Calculated properties

VO(OH)2 [Amm2] / r2SCAN+rVV10 / ρ_calc: 3.37 g/cc / energy relative to the most stable decomposition products: 7 meV atom⁻¹ / atomization energy per atom: 4.89 eV atom⁻¹; vs experiment: VO(OH)2 (duttonite, C2/c): density 3.24 g/cm³ (calculated from X-ray cell)
Na2TiS3 [C2/m] / r2SCAN+rVV10 / min. optical phonon freq. (Γ point): 12 cm-1 / highest Γ-point phonon frequency including LO–TO splitting: 386 cm-1
RhNbTe2 [Cmce] / r2SCAN+rVV10 / highest ⁹³Nb NQR transition frequency ν_NQR: 12.77 MHz
aluminum selenide [Cc] / r2SCAN / formation energy per atom: -1.01 eV atom⁻¹; vs experiment: formation enthalpy -566.8 kJ/mol (powder, 298 K, tabulated standard enthalpy of formation)
Ca2La3Ge3 [P63/mcm] / r2SCAN+rVV10, from the Fermi surface / mean intraband plasma frequency: 1.24 eV
KPb2SbTe4 [R3m] / r2SCAN+rVV10 (remark: without LO-TO splitting) / highest Γ-point phonon frequency: 154 cm-1
AgZn2InTe4 [Pmn21] / r2SCAN+rVV10 / average volume per atom: 30.7 Å³ per atom
PrPdSi3 [I4mm] / r2SCAN, from the optical spectrum / intraband plasma energy ħω_p: 4.99 eV
CsCl-type calcium telluride / r2SCAN+rVV10 / average volume per atom: 29.6 Å³ per atom; vs experiment: CaTe (Fm-3m): volume 31.93 Å³/atom (diffraction)
GaAlTe2 [R3m] / r2SCAN+D4 / calculated energy gap: 1.12 eV
Ba3SrSn3Si [Amm2] / linear response in r2SCAN / electron-phonon mass enhancement parameter λ at the r2SCAN level: 0.20
zirconium nitride fluoride [P21/c] / r2SCAN / r2SCAN electronic dielectric constant: 5.60
Cs2PdSb2 [Cmcm], start: r²SCAN / GW (G0W0@r2SCAN) / calculated energy gap: 1.49 eV
LuIr2Si2 [P4/nmm] / r2SCAN / magnetic moment per atom: 0.00 μ_B/atom
Be(NH2)2 [Ibam] / r2SCAN+D3 / ρ_calc: 1.35 g/cc / energy relative to the most stable decomposition products: 15 meV atom⁻¹
Ca(N3)Cl [P21/m] / r2SCAN / calculated energy gap: 4.50 eV
Ti2AsN [P63/mmc] / PBEsol / phonon-limited resistivity along the most conductive direction at 300 K: 23.29 μΩ cm / resistivity anisotropy ρ_max/ρ_min: 1.05 / electron-phonon resistivity at 77 K in the Ziman approximation: 1.52 μΩ cm / phonon-limited (1/ρ)(dρ/dT) at T = 300 K: 0.449 % per K / τ_Drude(300 K): 19.0 fs / PBEsol plasma energy: 3.27 eV
Pt2In3 [P-3m1] / r2SCAN+rVV10 / ρ_calc: 12.29 g/cc / energy relative to the most stable decomposition products: 0 meV atom⁻¹ / atomization energy per atom: 4.63 eV atom⁻¹ / D(EF): 0.20 per eV per atom
Tm2NiAs2 [P63/mmc] / r2SCAN, quasi-harmonic to first order / αV/3 at 300 K (r2SCAN): 7.4 ppm/°C / r²SCAN mean coefficient of linear thermal expansion (CLTE) between 300 and 1000 K: 7.8 ppm/°C / average Grüneisen parameter at 300 K (r2SCAN): 1.15 / r2SCAN thermal pressure coefficient at 300 K: 2.33 MPa/K
ScRu2Al2 [I4/mmm] / PBEsol / magnetic moment per atom: 0.00 μ_B/atom
Ba2AlNbO6 [Fm-3m] / r2SCAN / formation energy per atom: -3.23 eV atom⁻¹
Cs2Pb2S3 [I213] / r2SCAN / formation energy per atom: -0.95 eV atom⁻¹
LuThSe4 [P4mm] / optB86b-vdW / ρ_calc: 8.47 g/cc / energy relative to the most stable decomposition products: 150 meV atom⁻¹ / D(EF): 0.34 per eV per atom
LiPdBi [F-43m] / r2SCAN, from the optical spectrum / intraband plasma energy ħω_p: 6.76 eV
Sc2RuBe [P4/mmm] / PBEsol / formation energy per atom: -0.32 eV atom⁻¹
YbIn3 [Pm-3m] / r2SCAN / r2SCAN resistivity of a square wire of width 8 nm at 300 K: 26.6 μΩ cm
DyIr3B2 [P6/mmm] / r2SCAN / lowest principal value of ρe-ph at 300 K from the r2SCAN functional: 29.50 μΩ cm / resistivity ratio of the least conductive to the most conductive direction at the r2SCAN level: 2.66 / phonon-limited resistivity at 77 K from the Ziman formula (r2SCAN): 10.58 μΩ cm / phonon-limited (1/ρ)(dρ/dT) at T = 300 K from r2SCAN: 0.356 % per K / r2SCAN Drude scattering time τ at 300 K: 5.0 fs / unscreened plasma frequency ωp from the r²SCAN functional: 4.42 eV
NaCl-type lithium iodide / r2SCAN+rVV10 / calculated energy gap: 4.96 eV; vs experiment: band gap 6.1 eV (NaCl structure)
Tc2O5F4 [P-1] / r2SCAN+rVV10 / calculated direct band gap: 2.79 eV
PtSn4 [Ccce] / r2SCAN / formation energy per atom: -0.22 eV atom⁻¹
Li2SiCl6 [Fm-3m] / LDA / reflectivity at 58.4 nm (TDDFT): 7.0 % / reflectivity at 30.4 nm (TDDFT): 0.28 % / TDDFT absorption depth at 58.4 nm: 14.1 nm / TDDFT absorption depth at 30.4 nm: 375.5 nm / ratio of the absorption depth at 30.4 nm to that at 58.4 nm: 26.6
LaPt [Fm-3m] / PBE / formation energy per atom: -1.13 eV atom⁻¹; vs experiment: LaPt (Cmcm): formation enthalpy -199 kJ/mol, or -1.03 eV/atom (298 K, high temperature calorimetry)